LuLaTa2O8 (P2)
functional: MACE-MPA-0 (machine-learned potential)
volume: 13.3 Å³/atom

Pt3PdZn4 (Pmm2), (001) biaxial strain, ε = +2.25%
functional: PBEsol
lattice constant a: 3.906 Å
lattice constant b: 4.038 Å
lattice constant c: 7.243 Å
density: 13.85 g/cm³
mean distance to the nearest neighbour: 2.604 Å
shortest distance from Pd to its first shell of neighbours: 2.586 Å

Nb2Al3C4 (P6_3/mmc)
functional: SevenNet-l3i5 (machine-learned potential)
bulk modulus: 213 GPa

Ga2Sb4Te9, nanosheet
functional: HSEsol
remark: doubtful: the step to a band edge, which was taken from another method's bands, may not hold here
ionization energy: 4.93 eV

TiFeO2F2 (C2/c)
functional: PBE+U
net magnetic moment: 0.00 μB/atom

ZrPtSi (F-43m), at the lattice parameters of TiPtSi
functional: optB88-vdW
lowest optical phonon at the zone centre (negative if imaginary): 254.4 cm⁻¹

rutile SnO2 (P42/mnm), +1.5% biaxial strain in the (001) plane
functional: PBE
lattice constant a: 4.905 Å
lattice constant c: 3.212 Å
density: 6.478 g/cm³
mean distance to the nearest neighbour: 2.091 Å
shortest distance from Sn to its first shell of neighbours: 2.091 Å
longest distance from Sn to its first shell of neighbours: 2.129 Å
expt.: unstrained SnO2 (P42/mnm): a = 4.72, c = 3.17 Å; unstrained SnO2 (tetragonal, P42/mnm): density = 6.85 g/cm³ (298 K)

Sc2In2AlN5 (R3m), (0001) biaxial strain, ε = -0.8%
functional: PBEsol
hole mass (harmonic mean over directions): 0.555 m_e
energy relative to the unstrained cell: 2.258 meV/atom
mean in-plane stress, positive in tension: -3.870 GPa

AlIn4GaTe3Se3, nanosheet, biaxial strain ε∥ = +0.75%
functional: PET-OMat-S (machine-learned potential)
energy relative to the unstrained cell: 0.827 meV/atom
mean in-plane stress, positive in tension: 0.465 N/m

BeMnSbCl (Cm)
functional: rev-vdW-DF2
net magnetic moment: 0.00 μB/atom

SnZn3Zr4O12 (Im-3)
functional: PBEsol
volume: 12.0 Å³/atom

Zn3SeTe2 (P3m1)
functional: vdW-DF-cx
hole mass (harmonic mean over directions): 0.206 m_e

Ge2Bi2Te5 (Cm), (100) biaxial strain, ε = +2%
functional: PET-OMat-S (machine-learned potential)
volume: 35.2 Å³/atom

GeSSe (P3m1)
functional: optB88-vdW
elastic constant C44: 9.03 GPa

silicon
functional: PBE
theoretical smallest direct gap: 2.551 eV
expt.: smallest direct gap = 3.4 eV (300 K)

WC-type niobium nitride, +3% [1-100] uniaxial strain, lateral dimensions fixed
functional: PET-MAD-S 1.6 (machine-learned potential)
energy relative to the unstrained cell: 14.71 meV/atom
uniaxial stress, positive in tension: 14.26 GPa

Sc2ZnSiO6 (P2_1/c), sheared by +2.25% between the [100] and [010] axes
functional: LDA
mean electron effective mass: 2.10 m_e

VF2 (P42/mnm), +0.5% biaxial strain in the (001) plane
functional: PBEsol
lattice constant a: 4.756 Å
lattice constant c: 3.235 Å
density: 4.036 g/cm³
mean distance to the nearest neighbour: 2.061 Å
shortest distance from V to its first shell of neighbours: 2.061 Å
longest distance from V to its first shell of neighbours: 2.076 Å
expt.: unstrained VF2 (P42/mnm): density = 3.96 g/cm³ (293 K); unstrained VF2 (rutile, P42/mnm): a = 4.8, c = 3.24 Å (X-ray diffraction)

zincblende zinc sulfide
functional: BLYP
theoretical band gap: 1.78 eV
expt.: band gap = 3.68 eV (zincblende, 300 K)

YSc3AlInN6 (Pmm2), uniaxial strain ε = +1.6% along [100]
functional: MACE-MPA-0 (machine-learned potential)
volume: 11.9 Å³/atom

Ag2ScAlO4 (P-3m1)
functional: revPBE
formation energy: -1.98 eV/atom

LiF (Fm-3m)
functional: PBEsol
volume: 8.1 Å³/atom
expt.: volume = 8.17 Å³/atom (diffraction)

ZrSi (P63/mmc), -0.8% biaxial strain in the (0001) plane
functional: r2SCAN
remark: doubtful: the k-mesh, or the interpolation on it, may be too coarse
density of states within about 0.2 eV of the Fermi level: 0.313 states/eV per atom
mean Fermi velocity: 4.705 10⁵ m/s

Fe8Co7Ni (P4/mmm), (001) biaxial strain, ε = -1%
functional: PBE
net magnetic moment: 2.17 μB/atom

kieserite-type H2CoSeO5
functional: PBE
largest spin moment on one atom: 2.552 μB

TiNbSi4 (Pmma)
functional: r2SCAN
lattice constant a: 3.573 Å
lattice constant b: 3.531 Å
lattice constant c: 13.83 Å
density: 4.816 g/cm³
mean distance to the nearest neighbour: 2.502 Å
shortest distance from Si to its first shell of neighbours: 2.383 Å

rocksalt barium sulfide (Fm-3m)
functional: r2SCAN
volume: 33.1 Å³/atom
expt.: volume = 32.58 Å³/atom (diffraction)

GeSi2 (I-4m2), (001) biaxial strain, ε = -0.5%
functional: LDA
remark: without LO-TO splitting
highest zone-center phonon frequency: 484 cm-1

ordered Sn0.25Si0.75O2 (Imm2)
functional: PBEsol
density: 5.122 g/cm³
mean distance to the nearest neighbour: 1.795 Å
lattice constant a: 6.171 Å
lattice constant b: 6.188 Å
lattice constant c: 11.24 Å

manganese orthotellurate (R3)
functional: MACE-MPA-0 (machine-learned potential)
elastic constant C44: 36.25 GPa
Poisson's ratio (Hill average): 0.359
longitudinal speed of sound in a polycrystal: 6.153 km/s
transverse speed of sound in a polycrystal: 2.888 km/s
elastic Debye temperature: 418.5 K

SnTi3Se8 (P-4)
functional: PBEsol
density: 4.500 g/cm³
mean distance to the nearest neighbour: 2.403 Å
lattice constant a: 5.663 Å
lattice constant c: 10.29 Å
mean distance from the Ti site to its 4 nearest neighbours: 2.390 Å

praseodymium oxychloride (P4/nmm), (001) biaxial strain, ε = -1.5%
functional: LDA
density of states within about 0.2 eV of the Fermi level: 3.285 states/eV per atom
spin polarisation near the Fermi level: 100 %
largest spin moment on one atom: 1.895 μB
energy relative to the unstrained cell: 3.093 meV/atom
mean in-plane stress, positive in tension: -2.311 GPa